{"formula": "scheelite-type ScVO4", "sg": "I41/a", "xc": "PBEsol+U", "volume [Å³/atom]": 10.4, "experiment": "ScVO4 (I41/amd): volume 11.72 Å³/atom (diffraction)"}
{"formula": "Cd5ZnSSe5", "sg": "R3", "case": "+0.5% biaxial strain in the (0001) plane", "xc": "HSE06", "theoretical band gap [eV]": 1.76}